Measurements on Na0.5Bi0.5TiO3 (alloy, R3c) find a refractive index of 2.346 (film, at 2066 nm, ellipsometry). sodium bismuth titanate [No. 146] (+1.6% uniaxial strain along [0001]) was studied in DFT (PBEsol), where its lowest optical-branch frequency at the BZ center (negative for an imaginary mode) equals 101.3 1/cm, its one-third of the trace of the high-frequency dielectric tensor equals 6.534, its n_∞ (orientational average) equals 2.556 and its Δn (n_e − n_o) equals -0.228.